First-principles data

formula; symmetry; system; functional; remark; result; measured
Mg3Zn3Se4Te2; P3m1; -; TM; doubtful: it includes the strain energy of another functional's geometry; heat of formation -0.8 eV/atom; -
MnCoPd2Ni8; P-1; +2.4% biaxial strain in the (001) plane; PET-OMat-S (machine-learned potential); -; "energy relative to the unstrained structure 13.00 meV atom⁻¹; average in-plane stress (tensile positive) 7.108 GPa"; -
Cs2PbTe2; Ibam; (001)-plane biaxial strain: +2.4%; PET-MAD-S 1.6 (machine-learned potential); -; average volume per atom 53 Å3/atom; -
Ga2TeS; P-3m1; P-3m1 configuration, 17% heteroatomic pairs; r²SCAN+D3(BJ); -; heat of formation -0.5 eV/atom; -
C12H12S4; P21/c; under 0.5 GPa; r²SCAN+D3(BJ)-ATM; -; average volume per atom 10 Å3/atom; C12H12S4 (P21/c) at ambient pressure: volume = 10.66 Å³/atom (296 K, diffraction)
CN2OSe2; P212121; under 2 GPa; r²SCAN+D3(BJ); -; theoretical electronic band gap 0.9 eV; -
monoclinic tetrathiafulvalene (C6H4S4); -; -; r²SCAN+D3(BJ); -; lowest zone-centre optic mode frequency (negative when imaginary) 39.34 cm^-1; -
copper; Fm-3m; [001] axis strained uniaxially by -1.5%; DFT-PBEsol; -; average volume per atom 11 Å3/atom; unstrained Cu (Fm-3m): volume = 11.49 Å³/atom (180 K, diffraction)